Computed values

Crystal & Space group & Case & Functional & Remark & Result & experiment \\
\hline
Sb2Se2Te & R3m & +1.2% shear strain between [11-20] and [0001] & r2SCAN+D3(BJ) & - & strain energy 0.249 meV per atom; shear stress 0.231 GPa & - \\
Mn$_{5}$Ni$_{6}$Si & Immm, orthorhombic & - & PBEsol+DMFT & - & maximum long-time d-shell magnetic moment in the paramagnetic phase 3.659 Bohr magnetons; max. instantaneous d moment 3.791 Bohr magnetons & - \\
Sc$_{2}$Hf$_{2}$O$_{7}$ & Fd$\bar{3}$m, cubic & - & DFT (r2SCAN) & - & ρ$_{calc}$ 7.074 g/cc; avg. NN distance r$_{NN}$ 2.085 angstrom; lattice parameter along the a axis 10.16 angstrom; average nearest-neighbor distance at the 6-coordinate Hf site 2.042 angstrom & - \\
Ru$_{2}$CoAl & P4/mmm, tetragonal & - & optPBE-vdW & - & elastic stiffness coefficient c$_{12}$ 113.0 GPa; elastic stiffness coefficient c$_{13}$ 173.7 GPa; elastic stiffness coefficient c$_{33}$ 299.3 GPa; elastic stiffness coefficient c$_{44}$ 127.2 GPa; largest local magnetic moment (spin contribution) 1.354 Bohr magnetons; Poisson's ratio (Voigt–Reuss–Hill average) 0.306 & - \\
SnH$_{3}$BrClF & Pnma, orthorhombic & - & r2SCAN+rVV10 & - & E$_{f}$ -0.40 eV/atom & - \\
PbMg$_{4}$S$_{3}$Se$_{2}$ & Imm2, orthorhombic & - & PET-MAD-S 1.6 (machine-learned potential) & without LO-TO splitting & maximum zone-center phonon frequency (no LO-TO splitting) 375 cm^-1 & - \\
Pb2Si2CGe3 & Cmm2 & - & SOGGA & - & E$_{f}$ 0.45 eV/atom & - \\
Li$_{2}$HgSiS$_{3}$Se & P1, triclinic & - & DFT (r2SCAN) & - & calculated energy gap 2.73 eV & - \\
ScNbRuIn & P4mm, tetragonal & uniaxial [100] strain of +1.6%, laterally clamped & LAK & - & calculated energy gap 0.00 eV & - \\
CdLa$_{2}$MnO$_{6}$ & R$\bar{3}$, rhombohedral & - & hybrid DFT (HSE06) & - & calculated energy gap 3.42 eV & - \\
AuPF$_{6}$ & Fm$\bar{3}$m, cubic & - & hybrid DFT (HSE06) & - & calculated energy gap 3.34 eV & - \\
Ti$_{3}$GaC & Pm$\bar{3}$m, cubic & (001) biaxial strain, ε = -3% & HSEsol+SOC & - & density of states within about 0.2 eV of the Fermi energy 0.441 states/eV per atom; strain energy 36.44 meV per atom; mean biaxial stress (tension positive) -15.04 GPa & - \\
L10 MnGa & P4/mmm & +3% uniaxial strain along [110], other dimensions held & PET-OMat-S (machine-learned potential) & not the ground state; doubtful: it relaxed to a cell whose proportions differ from the given one's by over 8% & strain energy 5.398 meV per atom; uniaxial normal stress (compression negative) 4.156 GPa & - \\
HfN & P63/mmc & started as P63/mmc & vdW-DF-cx & doubtful: it includes the strain energy of another functional's geometry & E$_{f}$ -1.97 eV/atom & HfN (Fm-3m): formation enthalpy = -373.6 kJ/mol (298 K, Kubaschewski thermochemical tables) \\
ZnSiPSb & Cc, monoclinic & at the lattice parameters of ZnSiPAs & DFT-LDA & - & calculated lowest direct bandgap 0.512 eV & - \\
LiAuCl$_{2}$ & R$\bar{3}$m, rhombohedral & - & hybrid DFT (HSE06) & - & average electron effective mass 0.58 mₑ & - \\